When germanium replacing aluminum (Ge_Al) in B2 NiAl in Pm-3m (on 1 of 16 sublattice sites) is calculated with r2SCAN, the substitutional energy is 1.16 eV.

We ran WC on the (110) surface of PtInGa in F-43m (11.1 Å film) and found that its theoretical VBM–CBM gap is 0.00 eV.

When cubic TiBaO3 in Pm-3m is calculated with PBE, the cell volume per atom is 13.1 A^3/atom. Experimentally, TiBaO3 (Pm-3m) has a volume of 12.89 Å³/atom (diffraction).

We ran PBE+D3(BJ) on a nanosheet of BiTeCl in P63mc (2 ML) and found that its cleavage energy Ecl is 0.35 J/m2.